compound  symmetry  system  method  volume per atom [Å³ per atom]  lab value
HfZr4Cu  P4/mmm, #123  -  r2SCAN meta-GGA  21.1  -
GaN  R3m, #160  biaxial ε∥ = -1.6%, (0001) plane  PET-MAD-S 1.6 (machine-learned potential)  11.1  unstrained GaN (P63mc): volume 11.52 Å³/atom (diffraction)
α-V2O5  Pmmn, #59  biaxial ε∥ = +0.5%, (001) plane  DFT (PBEsol)  12.7  unstrained V2O5 (Pmmn): volume 12.80 Å³/atom (292 K, diffraction)
chalcopyrite BeSiAs2  I-42d, #122  -  r2SCAN meta-GGA  19.0  -